- MnCdS2 (space group Pmm2, orthorhombic): PBE0 (remark: not the ground state) calculated band gap E_g 2.54 eV [experiment: Mn0.5Cd0.5S (alloy): optical gap 2.24 eV (powder, direct-gap plot, (αhν)^2, diffuse reflectance Tauc plot)]
- Hf3NbCN3 (space group Amm2): vdW-DF3-opt1 (remark: doubtful: it includes the strain energy of another functional's geometry) heat of formation -1.66 eV per atom
- Ga4TeSeS2 (space group R3m, rhombohedral): HSE06+D3(BJ) elastic stiffness c13 13.89 GPa, elastic stiffness c33 45.59 GPa, elastic stiffness c44 12.57 GPa, polycrystalline Poisson's ratio ν (Hill average) 0.244
- ZnMgO2 (space group R-3m, rhombohedral): PET-MAD-S 1.6 (machine-learned potential) volume 9.5 Å³ per atom
- CaPbCl4 (space group P4/mmm): optB88-vdW elastic stiffness c13 22.41 GPa, elastic stiffness c33 80.47 GPa, elastic stiffness c44 4.65 GPa, polycrystalline Poisson's ratio ν (Hill average) 0.375, aggregate compressional wave velocity V_P 3.743 km s⁻¹, v_t (polycrystal) 1.674 km s⁻¹
- Rh7V (space group Fm-3m, cubic): GFN1-xTB (tight binding) aggregate compressional wave velocity V_P 5.464 km s⁻¹, v_t (polycrystal) 3.201 km s⁻¹, θ_D from the mean sound velocity 445.8 K
- SnB2TiSe6 (space group R-3, rhombohedral): SevenNet-l3i5 (machine-learned potential) lowest Γ-point phonon frequency excluding acoustic modes (imaginary reported as negative) -36.78 cm-1
- ZnAuAgSiSe4 (space group I-4, tetragonal): HISS+SOC volume 23.8 Å³ per atom
- Ca2LuS3 (space group P-3m1): r²SCAN heat of formation -2.35 eV per atom
- Sr3FeCu2O6 (space group C2/m): HSE12s magnetic moment 0.50 μB per atom
- AlNi6Zr (space group P4/mmm, tetragonal), -1.5% biaxial strain parallel to (110): GGA-PBEsol lowest Γ-point phonon frequency excluding acoustic modes (imaginary reported as negative) 144.5 cm-1
- trigonal Se, P = 6 GPa: r2SCAN+D3(BJ) volume 22.0 Å³ per atom [experiment: Se (P3121) at ambient pressure: volume 27.26 Å³/atom (diffraction)]
- AgCs2Br (space group P4/mmm, tetragonal), constrained to the Cs2AgI lattice: G0W0+BSE binding energy of the lowest Q = 0 exciton 0.592 eV, first bright exciton energy E_X 2.405 eV
- Co4P4SeS3 (space group R3, rhombohedral), under biaxial strain of +2.4% in the (10-10) plane, other dimensions fixed: r²SCAN average nearest-neighbor distance 2.217 angstrom, d_min(Co–first shell) 2.229 angstrom, distance from cobalt to the furthest atom in its first coordination sphere 2.373 angstrom
- Al2CuTi3 (space group P2/m, monoclinic): r²SCAN volume 15.4 Å³ per atom
- CaLiAs (space group I4/mmm): DFT-LDA N(E) within ~0.2 eV of E_F 0.183 states/eV per atom